Computed values

r2SCAN predicts that a substitutional antimony impurity at the arsenic site (Sb_As) in AsF6Li (R-3, rhombohedral) (1 in 4) has a lattice parameter along the a axis of 4.926 Å, a unit cell dimension c of 13.21 Å, an average distance from the dopant site to its 6 nearest neighbors of 1.890 Å and a change in cell volume per atom of 3.125 %. PBE predicts that a two-dimensional crystal of B2S2Te has a lattice parameter along the a axis of 3.124 Å and an out-of-plane distance between the outermost atoms of 6.526 Å. PBEsol gives a substitutional tellurium impurity at the antimony site (Te_Sb) (next to 4 Al) in Al4As3B2Sb3 (P3m1, trigonal) (1 in 9) a lattice parameter along the a axis of 3.959 Å, a unit cell dimension c of 19.89 Å, an average distance from the dopant site to its 4 nearest neighbors of 2.657 Å and a change in cell volume per atom of 0.127 %. PBE predicts that MoSi8W3 (P2/m, monoclinic) has a lattice parameter along the a axis of 4.552 Å, a b-axis lattice constant of 4.566 Å and a unit cell dimension c of 7.902 Å. PBE+D3(BJ) gives a substitutional chlorine impurity at the sulfur site (Cl_S) (site 6 of 6) in Mo3S8W (Cm, monoclinic) (4.17% Cl) a lattice parameter along the a axis of 10.91 Å, a b-axis lattice constant of 6.302 Å, a unit cell dimension c of 6.275 Å, an average distance from the dopant site to its 3 nearest neighbors of 2.485 Å and a change in cell volume per atom of 0.009 %. rev-vdW-DF2 predicts that FeSe (P4/nmm) (remark: doubtful) has a lattice parameter along the a axis of 3.642 Å, a unit cell dimension c of 5.471 Å, a mass per unit volume of 6.169 g/cm^3, an avg. NN distance r_NN of 2.300 Å and an average layer-to-layer distance of 5.471 Å. Experiment gives it a = 3.765 Å (bulk, unstrained) and a density of 6.7 g/cm³ (300 K). PBEsol gives GaAl2P2As (P3m1) a lattice parameter along the a axis of 3.911 Å, a unit cell dimension c of 9.578 Å, a mass per unit volume of 3.410 g/cm^3, an avg. NN distance r_NN of 2.380 Å and a shortest interatomic contact of 2.367 Å. PBEsol predicts that CaAl2Si2 (P-3m1) has a lattice parameter along the a axis of 4.128 Å, a unit cell dimension c of 6.967 Å, a mass per unit volume of 2.426 g/cm^3, an avg. NN distance r_NN of 2.598 Å and a shortest interatomic contact of 2.499 Å. As measured, it has a = 4.13, c = 7.145 Å (diffraction).